Computed values

PBEsol predicts that trigonal ordered In0.5Al0.5P0.5As0.5 (P3m1) (under biaxial strain of +2.4% in the (0001) plane, other dimensions fixed) has a theoretical band-gap energy of 0.93 eV.

PBEsol gives wurtzite CdSe (P63mc) a volume of 28.2 Å3/atom. Experiment gives it a volume of 28.05 Å³/atom (diffraction).

PBE+D3(BJ) predicts that 3C-SiC (under uniaxial strain of +2% in the [110] direction, other dimensions fixed) has a direction-averaged hole mass mh (harmonic mean) of 0.506 m_0, a strain-induced change in total energy of 6.417 meV atom⁻¹ and an applied uniaxial stress (σ > 0 for tension) of 9.856 GPa. Measurements on unstrained SiC (3C, F-43m) find a hole mass of 0.45 m_e.

PBEsol predicts that rhombohedral RbLuTe2 (R-3m) has a C13 of 19.44 GPa, a C33 of 54.85 GPa, a C44 of 21.09 GPa, a Poisson's ratio (Voigt–Reuss–Hill average) of 0.247, a polycrystalline P-wave velocity of 3.024 km s⁻¹ and an aggregate shear-wave velocity VS of 1.752 km s⁻¹.

PET-OMAD-S (machine-learned potential) gives La2AsP (P4/mmm) a bulk modulus K of 76 GPa.

AM05 predicts that antifluorite Li2S (biaxially strained by +1.2% in the (111) plane) has a volume of 15.7 Å3/atom. Measurements on unstrained Li2S (Fm-3m) find a volume of 15.62 Å³/atom (diffraction).

PBEsol predicts that zinc blende InP (under an applied pressure of 3 GPa) has a bulk modulus K of 81 GPa. When InP (F-43m) at ambient pressure is measured, the bulk modulus is 72.5 GPa.

PET-OMat-S (machine-learned potential) gives cristobalite-like BPO4 (under an applied pressure of 1.5 GPa) a lattice thermal conductivity (κxx + κyy + κzz)/3 at 300 K of 52.60 W/(m K), a κL perpendicular to c at 300 K of 55.22 W/(m K), a κL,c(300 K) of 47.36 W/(m K) and a mean phonon thermal conductivity κph at 300 K, excluding phonon-isotope scattering of 52.87 W/(m K).

PBEsol gives orthorhombic InBr (Cmcm) a volume of 30.3 Å3/atom. Experiment gives it a volume of 32.67 Å³/atom (diffraction).

HSE06 gives trigonal ordered AlP0.5Sb0.5 (P3m1) a theoretical smallest valence-to-conduction band gap at the same k-point of 0.827 eV.

PBE0@PBE gives rhombohedral AlBN2 (R3m) (biaxially strained by -3% in the (11-20) plane) a theoretical smallest valence-to-conduction band gap at the same k-point of 5.957 eV.

PET-OMAD-S (machine-learned potential) gives cubic ordered Na0.25Li0.75H (Pm-3m) a bulk modulus K of 39 GPa.

PET-OMAD-S (machine-learned potential) gives cubic Rb3AgBr4 (Pm-3m) a formation energy per atom of -1.36 eV/atom.

LDA gives B2 CsI a bulk modulus K of 17 GPa. As measured, it has a bulk modulus of 12.9 GPa (cesium chloride, single crystal, from stiffness constants).

SevenNet-l3i5 (machine-learned potential) predicts that rhombohedral ordered Mg0.5Zn0.5Se (R-3m) has a volume of 20.2 Å3/atom.

r2SCAN predicts that orthorhombic W2IrCu (Pmm2) (remark: without LO-TO splitting) has a highest Γ-point phonon frequency of 230 cm-1.